[PET-OMAD-S (machine-learned potential)] RbCa3ZnPAs2 (Pmm2) (remark: without LO-TO splitting): highest zone-center phonon frequency = 274 cm-1
[HSE06 hybrid DFT] MgLaCu2 (No. 225), (111) in-plane biaxial strain of +3.6% (remark: without LO-TO splitting): highest zone-center phonon frequency = 234 cm-1
[GGA-PBEsol] Cd5S4Se (No. 8), under uniaxial strain of +4.5% in the [010] direction (remark: without LO-TO splitting): highest zone-center phonon frequency = 288 cm-1
[GGA-PBEsol] V3C2N (Immm) (remark: without LO-TO splitting): highest zone-center phonon frequency = 697 cm-1
[r2SCAN meta-GGA] RuRhPt2 (No. 123) (remark: without LO-TO splitting): highest zone-center phonon frequency = 211 cm-1
[r2SCAN meta-GGA] LiAgPbF6 (No. 149) (remark: without LO-TO splitting): highest zone-center phonon frequency = 473 cm-1
[GGA-PBEsol] In5P4As (Imm2) (remark: without LO-TO splitting): highest zone-center phonon frequency = 330 cm-1
[PET-OMAD-S (machine-learned potential)] chalcopyrite beryllium silicon nitride (No. 122) (remark: without LO-TO splitting): highest zone-center phonon frequency = 876 cm-1
[GGA-PBEsol] Cd2Sn2S3Se (No. 8), using the Pb2Sn2S3Se cell parameters (remark: without LO-TO splitting): highest zone-center phonon frequency = 249 cm-1
[MACE-MPA-0 (machine-learned potential)] PbHg2Zn2Se5 (I-4m2) (remark: without LO-TO splitting): highest zone-center phonon frequency = 194 cm-1
[PET-OMAD-S (machine-learned potential)] In3Al2P2Sb3 (No. 160), using the In3Ga2P2Sb3 cell parameters (remark: without LO-TO splitting): highest zone-center phonon frequency = 340 cm-1
[non-SCC DFTB (tight binding)] silicon carbide (No. 156), under uniaxial strain of +3% in the [11-20] direction (remark: without LO-TO splitting): highest zone-center phonon frequency = 795 cm-1; vs measured: unstrained SiC (3-layer polytype, F-43m): highest zone-centre phonon 795 cm⁻¹ (Raman)